How well do first-principles methods describe hcp Co?

Lattice thermal conductivity at 300 K. Calculations give 23 W/(m K) with r²SCAN. Measurements give 100 W/(m K) (thermal conductivity, hcp) and 96 W/(m K) (thermal conductivity, solid).

Debye temperature. Calculations give 549 K with AM05, 565.9 K with LDA, 527 K with rev-vdW-DF2, 523 K with OFR2, 539 K with vdW-DF-cx, 544.7 K with PBEsol, 292.4 K with CHGNet 0.3.0 (machine-learned potential), 412.4 K with EAM (force field), 446.5 K with r²SCAN, 509 K with PBE, 535 K with PBE+D3, 510 K with optB88-vdW, 530 K with optB86b-vdW and 479.1 K with PET-OMat-S (machine-learned potential). In the lab it is 385 K (hex), 460 K (calorimetric, low-temperature limit) and 445 K (low-temperature value).

Net moment. Calculations give 1.574 μB/atom with AM05, 1.75 μB/atom with r²SCAN, 1.59 μB/atom with revPBE+D3, 2.002 μB/atom with HISS, 1.605 μB/atom with revTPSS, 1.845 μB/atom with HSE06, 1.58 μB/atom with optB86b-vdW, 1.574 μB/atom with optB88-vdW, 1.723 μB/atom with rSCAN, 1.66 μB/atom with BEEF-vdW, 1.576 μB/atom with PBEsol, 1.536 μB/atom with LDA (VWN), 1.76 μB/atom with TASK and 1.599 μB/atom with PBE. In the lab it is 1.72 μB (saturation moment per atom, single crystal, Magnetization curves down to 2.4 K).